Computed values

According to HSEsol, Li1 Ni1 O4 P1 (Pnma, orthorhombic) (remark: not the ground state) has a calculated energy band gap of 4.96 eV. In the lab, it shows an optical gap of 5.1 eV (powder, main absorption edge in diffuse reflectance).